DFT results

DFT-r2SCAN predicts that La$_{5}$LiS$_{8}$ [No. 82] has a lattice parameter a of 8.698 angstrom, a c of 8.777 angstrom, a theoretical density of 4.792 g/cm³, an average distance from each atom to its closest neighbor of 2.883 angstrom and an average distance between La and its 8 nearest neighbours of 3.019 angstrom.
DFT-HSE06 gives As$_{2}$BRb$_{3}$ [No. 15] (at a pressure of 4.5 GPa) a lattice parameter a of 9.252 angstrom, a lattice constant b of 8.861 angstrom, a c of 9.222 angstrom, a theoretical density of 3.943 g/cm³, an average distance from each atom to its closest neighbor of 2.488 angstrom and a smallest first-neighbour distance of arsenic of 1.845 angstrom. In the lab, As2BRb3 (C2/c) shows a = 9.772, b = 9.443, c = 9.649 Å (on the paper's own axes). In the lab, As2BRb3 (monoclinic, C2/c) at ambient pressure shows a density of 3.334 g/cm³ (single crystal, X-ray density).
DFT-r2SCAN predicts that HfNbO4 [I-4m2] (under 12 GPa) has a lattice parameter a of 3.970 angstrom, a c of 9.666 angstrom, a theoretical density of 7.312 g/cm³, an average distance from each atom to its closest neighbor of 2.015 angstrom, a smallest first-neighbour distance of hafnium of 2.021 angstrom and a distance from hafnium to the furthest atom in its first coordination sphere of 2.104 angstrom.
DFT-HSE06 predicts that Cd$_{3}$LiO$_{4}$Rb [No. 8] has a lattice parameter a of 12.01 angstrom, a lattice constant b of 3.682 angstrom, a c of 8.703 angstrom, a theoretical density of 5.841 g/cm³, an average distance from each atom to its closest neighbor of 2.180 angstrom and a cell angle beta (conventional cell) of 133.2 °.
DFT-r2SCAN predicts that TiWCoCu [Pmmm] (+1% uniaxial strain along [001]) has a lattice parameter a of 3.535 angstrom, a lattice constant b of 3.758 angstrom, a c of 3.972 angstrom, a theoretical density of 11.15 g/cm³, an average distance from each atom to its closest neighbor of 2.579 angstrom and a smallest first-neighbour distance of titanium of 2.579 angstrom.
DFT-PBEsol predicts that Al3SbTe2 [C2/m] has a lattice parameter a of 7.016 angstrom, a lattice constant b of 12.21 angstrom, a c of 4.071 angstrom, a theoretical density of 5.338 g/cm³, an average distance from each atom to its closest neighbor of 2.841 angstrom and an average distance between Sb and its 6 nearest neighbours of 2.831 angstrom.
DFT-r2SCAN gives BaF$_{6}$Pb$_{2}$ [No. 71] (at a pressure of 5 GPa) a lattice parameter a of 4.178 angstrom, a lattice constant b of 5.892 angstrom, a c of 12.46 angstrom, a theoretical density of 7.211 g/cm³, an average distance from each atom to its closest neighbor of 2.520 angstrom and a smallest first-neighbour distance of lead of 2.506 angstrom.
DFT-r2SCAN gives ordered Ga$_{0.5}$Al$_{0.5}$As$_{0.25}$Sb$_{0.75}$ [No. 160] a lattice parameter a of 4.278 angstrom, a c of 41.86 angstrom, a theoretical density of 4.757 g/cm³ and an average distance from each atom to its closest neighbor of 2.586 angstrom.
DFT-PBEsol predicts that ordered Mg$_{0.5}$Hg$_{0.5}$Se [No. 12] (remark: doubtful) has a lattice parameter a of 7.369 angstrom.
DFT-r2SCAN predicts that CrIr3 [Pm-3m] (+2% uniaxial strain along [111]) has a lattice parameter a of 3.824 angstrom, a theoretical density of 18.68 g/cm³, an average distance from each atom to its closest neighbor of 2.683 angstrom, a smallest first-neighbour distance of chromium of 2.683 angstrom, a distance from chromium to the furthest atom in its first coordination sphere of 2.725 angstrom and a mean ε$_{trans}$ of -0.301 %. Measurements on unstrained CrIr3 (α', ordered Cu3Au type, Pm-3m) find a = 3.801 Å.
DFT-r2SCAN gives HgPb$_{2}$Se$_{6}$Sn$_{3}$ [No. 12] a lattice parameter a of 18.55 angstrom, a lattice constant b of 4.334 angstrom, a c of 8.737 angstrom, a theoretical density of 7.097 g/cm³, an average distance from each atom to its closest neighbor of 2.806 angstrom and a cell angle beta (conventional cell) of 105.7 °.
DFT-r2SCAN predicts that MoPd$_{2}$ [No. 166] has a lattice parameter a of 2.772 angstrom, a c of 20.36 angstrom, a theoretical density of 11.35 g/cm³ and an average distance from each atom to its closest neighbor of 2.737 angstrom.